Q: What does r²SCAN give for Hf3Zr2N4 (C2/m)?
A: The formation energy from the elements is -1.75 eV/atom.

Task: estimate the r2SCAN+rVV10 result for a neutral missing Te atom (V_Te) in ordered Cd0.2Zn0.8Te (P3m1).
Answer: total magnetic moment change ΔM upon vacancy formation 0.00 Bohr magnetons

Q: What does r²SCAN give for the (100) surface of MnFe (Pmma)?
A: The surface formation energy is 1.82 J/m2.

Task: estimate the r²SCAN result for KGe3P3 (Pmc2_1).
Answer: formation energy from the elements -0.26 eV/atom

Q: What does r²SCAN give for CaAl2O(BO3)2 (R-3c)?
A: The mass density is 2.41 g/cm^3, the formation energy with respect to competing phases is 20 meV atom⁻¹ and the E_coh is 6.53 eV/atom.

Task: estimate the r²SCAN result for Sc3Fe2Si3 (Cmcm).
Answer: shear elastic modulus 85 GPa and E 203 GPa

Task: estimate the r2SCAN+rVV10 result for GdSiCl (P-3m1).
Answer: shear elastic modulus 16 GPa and E 42 GPa

Q: What does r2SCAN+rVV10 give for NaHf2(AsO4)3 (R-3c)?
A: The net spin moment is 0.00 μ_B/atom.

Task: estimate the HSE06 with spin-orbit coupling where it matters, averaged at 300 K, over all directions result for Cu2ZnGeTe2S2 (C2).
Answer: direction-averaged hole mass from HSE06 0.68 mₑ

Task: estimate the r²SCAN result for Ti8BC7 (Fm-3m).
Answer: formation energy from the elements -0.90 eV/atom

Task: estimate the r²SCAN result for Y27GaB53 (P-6m2).
Answer: formation energy from the elements -0.62 eV/atom

Q: What does the study of doping limits (r2SCAN, against HSE06's band edges) give for ZnBeTe2 (P-4m2)?
A: The n-type doping limit below the conduction band minimum is 0.81 eV, the p-type doping limit above the VBM is -0.75 eV and the minimum of the electron and hole doping limits is -0.75 eV.

Q: What does r²SCAN give for SmFe2Al (Pmma)?
A: The volume per atom is 17.9 A^3/atom.

Q: What does r²SCAN give for the (1 1 3) face of NbW (Cmmm)?
A: The E_vac − E_F is 3.95 eV.

Task: estimate the r²SCAN result for RhPd2 (I4/mmm).
Answer: formation energy from the elements 0.05 eV/atom

Q: What does r2SCAN+rVV10 give for the (11-3) surface of BiScS2 (P21/m)?
A: The surface formation energy is 0.56 J/m2.

Q: What does r2SCAN+D4 give for Bi8Se9 (R-3m)?
A: The formation energy from the elements is -0.38 eV/atom.
In the lab, it shows a formation enthalpy of -500 kJ/mol (powder, 298 K, EMF of concentration cells).

Q: What does r²SCAN give for orthorhombic Cu2CdGeSe4?
A: The computed bandgap energy is 0.21 eV.
In the lab, Cu2CdGeSe4 (Pmn21) shows a band gap of 1.2 eV (wurtz-stannite, 300 K, direct).

Task: estimate the r²SCAN result for the (1 0 0) face of Co4Ni5 (I4/mmm).
Answer: surface formation energy 2.56 J/m2

Q: What does r²SCAN give for the (107) surface of FeCo6 (I4/mmm)?
A: The surface formation energy is 2.52 J/m2.

Task: estimate the RPBE result for RuSi2 (Cmce) (remark: +2.94 eV on another face).
Answer: RPBE ΔE_ads(*C) 3.33 eV

Q: What does r2SCAN, from the Fermi surface give for Fe2Co5 (C2/m)?
A: The average plasma frequency is 7.10 eV.

Task: estimate the HSE result for GaAl7C32N16H32Br24 (C2).
Answer: computed bandgap energy 3.66 eV

Q: What does r²SCAN give for MnAl4 (I4/m)?
A: The net spin moment is 0.00 μ_B/atom.

Task: estimate the r²SCAN result for Y2Ga3Al3(BO3)8 (P1).
Answer: volume per atom 9.3 A^3/atom

Q: What does r²SCAN give for CsBSe3 (P2_1/c)?
A: The net spin moment is 0.00 μ_B/atom.

Q: What does HSE give for ordered Mg0.75Zn0.25Se (P-43m)?
A: The valence-band N_v*K* at the HSE06 level is 1.9, the smallest principal hole effective mass (HSE06) is 1.13 mₑ, the maximum effective mass of holes over all directions with the HSE06 hybrid functional is 1.13 mₑ, the min[E_VB1(k) − E_VB2(k)] for the top two valence bands near the VBM (HSE06) is 0.00 eV, the assured valence-band Fermi surface complexity factor N_v*K* from HSE06 is 1.9 and the assured DOS mass m_d* for holes from HSE06 is 1.76 mₑ.

Task: estimate the r2SCAN+rVV10 result for AgMg2AlS4 (I-42m).
Answer: computed bandgap energy 2.94 eV

Q: What does the study of doping limits (r2SCAN, against HSE06's band edges) give for Zn2HfO4 (C2/m)?
A: The n-type doping limit below the conduction band minimum is 0.37 eV and the p-type doping limit above the VBM is 1.40 eV.

Task: estimate the r²SCAN result for Ir2Si3 (P6_3/mmc).
Answer: shear elastic modulus 63 GPa and E 171 GPa

Task: estimate the r²SCAN result for Fe2CoAl (P4/nmm) (remark: 47% if the elements aren't told apart).
Answer: Wulff area fraction of the main facet family 29 %

Task: estimate the r²SCAN result for Fe2Co3Si (P-3m1).
Answer: shear elastic modulus 121 GPa and E 306 GPa